Calculations on SrBaHf2O6 (P4/mmm) (-1.5% uniaxial strain along [110]) with DFT (LDA) yield a strain energy per atom of 2.642 meV atom⁻¹ and a uniaxial normal stress (compression negative) of -3.949 GPa. With DFT (PBEsol), we obtain for orthorhombic GeZrTi2O8 (Imm2, No. 44) (remark: doubtful: it includes the strain energy of another functional's geometry) a ΔEf of -2.8 eV per atom. With MACE-MPA-0 (machine-learned potential), we obtain for rhombohedral TaCo3 (R-3m, No. 166) (under 5 GPa pressure) an average volume per atom of 12 Å3/atom. In experiments on TaCo3 (R-3m) at ambient pressure, the volume is 12.21 Å³/atom (diffraction). Calculations on hexagonal TiMo3Se8 (P-6m2, No. 187) with rVV10 (remark: without LO-TO splitting) yield a highest Γ-point phonon frequency of 323 cm^-1.